{"compound": "SnMoS2Se2", "system": "2D slab", "method": "HSE06 hybrid DFT", "calculated E_gap [eV]": 0.00}
{"compound": "ThCoGa4", "space_group": "No. 63", "system": "uniaxial strain ε = -1.5% along [001]", "method": "r2SCAN meta-GGA", "calculated E_gap [eV]": 0.00, "lab value": "unstrained ThCoGa4 (Cmcm): band gap = 0 eV (metallic, no gap)"}
{"compound": "FeCr2O4", "space_group": "Fd-3m", "method": "r2SCAN meta-GGA", "remark": "doubtful: the cell's symmetry or starting geometry may have kept it from a lower structure", "calculated E_gap [eV]": 0.00, "lab value": "FeCr2O4 (Fddd): band gap = 2.5 eV (single crystal, 10 K, optical conductivity onset from reflectivity)"}
{"compound": "PtNi2", "space_group": "No. 139", "system": "in the PtCu2 lattice", "method": "TPSS", "calculated E_gap [eV]": 0.00}
{"compound": "WMoTe4", "space_group": "Cm", "system": "at 1 GPa", "method": "GW (G0W0 from PBE)", "calculated E_gap [eV]": 0.93}
{"compound": "CsVBr3", "space_group": "No. 194", "system": "+4.5% isotropic strain within the (10-10) plane", "method": "r2SCAN meta-GGA", "remark": "not the ground state", "calculated E_gap [eV]": 1.94}
{"compound": "Mg5ZnO6", "space_group": "C2/m", "method": "DFT (PBE)", "calculated E_gap [eV]": 3.38}
{"compound": "orthorhombic silicon(IV) selenide", "system": "(100) in-plane biaxial strain of +1%, no out-of-plane cell relaxation", "method": "r2SCAN+rVV10", "calculated E_gap [eV]": 2.06, "lab value": "unstrained SiSe2 (phase not stated): band gap = 2.4 eV"}
{"compound": "GaAsP2", "system": "2D slab, uniaxial Δa/a0 = +1.5%, with a the shortest lattice vector", "method": "r2SCAN meta-GGA", "calculated E_gap [eV]": 0.55}
{"compound": "orthorhombic tritantalum pentanitride", "system": "-3% isotropic strain within the (001) plane", "method": "DFT (PBEsol)", "calculated E_gap [eV]": 0.92}
{"compound": "Ba3In2O6", "space_group": "I4/mmm", "system": "+1.2% uniaxial strain along [001]", "method": "DFT (PBEsol)", "calculated E_gap [eV]": 0.94, "lab value": "unstrained Ba3In2O6 (tetragonal, I4/mmm): band gap = 2.8 eV (powder)"}
{"compound": "WMoS4", "space_group": "P-6m2", "method": "PBEsol0", "calculated E_gap [eV]": 2.01, "lab value": "WMoS4 (alloy, P63/mmc): band gap = 1.4 eV (photoluminescence at ambient conditions)"}